[BLYP] (101̄0) hcp palladium surface in P6₃/mmc, 9.6 Å thick film: surface energy = 0.90 J/m² [measured: Pd (fcc, Fm-3m): mean surface energy = 2.1 J/m²]
[HSE06@PBE] Ga₂SeS in P3̄m1: calculated band gap = 2.01 eV
[SevenNet-0 (machine-learned potential)] In₃Ga₂As₅ in Cm, neutral gallium-on-indium antisite (Ga_{In}) (site 3 of 3), 30-atom cell, chemical potentials of the pure elements: defect formation energy = -0.21 eV
[SCAN] Ga3AlP3As in R3m, (11-20) surface, 7.8 Å film: electron affinity = 4.18 eV
[r2SCAN] NaLi₃I₄ in Pm3̄m (remark: doubtful): hole mass (harmonic mean over directions) = 0.753 m_e
[HSE03] Cs₂PdI₆ in Fm3̄m, neutral vacant cesium site (Va_{Cs}), 36-site supercell (remark: doubtful): net spin moment of the cell = 1.092 μB
[AM05] WMoN₂ in P3m1, substitutional niobium impurity at the tungsten site (Nb_{W}) (site 2 of 2), substitution level 1/8: density of states within about 0.4 eV of the Fermi level = 0.414 states/eV per atom
[HSE06] (112̄0) AgCuI₂ surface in P3m1, 10.8 Å thick film: ionization potential = 5.89 eV
[CHGNet 0.3.0 (machine-learned potential)] (112̄0) alumina surface in R3̄, 7.2 Å thick film: surface energy = 1.34 J/m² [measured: Al2O3 (phase not stated): mean surface energy = 0.905 J/m² (polycrystal)]
[PBEsol] (110) TiCrN₂ surface in P4/mmm, 6.2 Å thick film: density of states within about 0.2 eV of the Fermi level = 0.515 states/eV per atom, spin polarisation near the Fermi level = 42.82 %, largest spin moment on one atom = 2.684 μB
[PBE] (110) zinc blende indium nitride surface, 7.1 Å thick film: electron affinity = 4.60 eV [measured: InN (P63mc): electron affinity = 5.8 eV (approximate)]
[r2SCAN] In2Ga2AlP4As in Cm: hole mass (harmonic mean over directions) = 0.242 m_e, energy of mixing from Ga4AlP4As and In4AlP4As in the Cm structure = 15.70 meV/atom
[r²SCAN+D3(BJ)] beryllium chloride in P3̄m1, 2D sheet, layer count 2: ionization potential = 7.98 eV
[PBE] (100) B27 titanium monosilicide surface, 6.5 Å thick film: work function = 2.94 eV
[MACE-MPA-0 (machine-learned potential)] Zr₂ScRu₃P₃ in Amm2: transverse speed of sound in a polycrystal = 3.458 km/s, elastic Debye temperature = 464.4 K
[PBE] Ta3Nb in Cmmm: lattice constant a = 3.319 Å, lattice constant b = 4.699 Å, lattice constant c = 9.362 Å, density = 14.46 g/cm³, mean distance to the nearest neighbour = 2.869 Å, shortest distance between two atoms = 2.869 Å
[PBE] (112̄0) MoRh surface in P6̄m2, 6.9 Å thick film (remark: doubtful: it includes the strain energy of another functional's geometry): surface energy = 2.74 J/m²
[PBE] TiGe₂O₆ in C2: energy of mixing from GeO2 and TiO2 in the P3221 structure = -3.346 meV/atom
[r2SCAN] Ge₃Si₂ in R3̄m, neutral vacant germanium site (Va_{Ge}) (next to 4 Si), 30-site supercell (remark: doubtful): calculated gap between filled and empty levels = 0.000 eV
[r2SCAN] 3C-gallium phosphide: calculated smallest direct gap = 2.354 eV [measured: smallest direct gap = 2.78 eV (E0 end point of the alloy series)]
[PBEsol] Sc2GaAlO6 in R3: lattice constant a = 5.100 Å, lattice constant c = 13.72 Å
[HSE06] In3Ga5Al2Sb10 in Pm (remark: doubtful: it includes the strain energy of another functional's geometry): energy of mixing from Ga4AlSb5 and In4AlSb5 in the Cm structure = 7.724 meV/atom
[HSE06] SnGe in P6₃mc (remark: doubtful: the step to a band edge, which was taken from another method's bands, may not hold here): calculated gap between filled and empty levels = 0.000 eV
[r2SCAN] zinc silicate-II, neutral vacant silicon site (Va_{Si}), 28-site supercell: mean outward shift of the defect site's first shell of neighbours = 0.208 Å, largest shift of a host atom = 0.351 Å
[RPBE] (100) CdAl₂ surface in Immm, 10.1 Å thick film: work function = 3.78 eV
[PBE] FeCoNi in Imm2, (100) surface, 6.2 Å film: density of states within about 0.2 eV of the Fermi level = 1.173 states/eV per atom, spin polarisation near the Fermi level = -72.01 %, largest spin moment on one atom = 2.929 μB
[PBE] Mg₃Zn₃S₅Se in P3m1, substitutional phosphorus impurity at the sulfur site (P_{S}) (site 4 of 5), x_P = 20%: calculated widest gap near the Fermi level = 0.941 eV, calculated gap between filled and empty levels = 0.000 eV
[LDA] WMoS₂Se₂ in Cm, 2D sheet, layer count 5: calculated smallest direct gap = 1.392 eV [measured: WMoS2Se2 (alloy, P63/mmc): optical gap = 1.74 eV (nanostructure, UV-Vis absorbance)]
[PBEsol] (112̄0) AgAuIn₂O₄ surface in P6̄m2, 8.2 Å thick film: work function = 4.60 eV
[PBEsol] (100) Ti₂GeSi₃ surface in C2, 8.4 Å thick film: work function = 4.27 eV
[r2SCAN] WTiTe₃Se, 2D sheet (remark: doubtful): work function = 5.14 eV
[r2SCAN] TaTi₃Si₄ in Pmmm, neutral vacant silicon site (Va_{Si}) (site 1 of 2), 32-site supercell: density of states within about 0.4 eV of the Fermi level = 0.596 states/eV per atom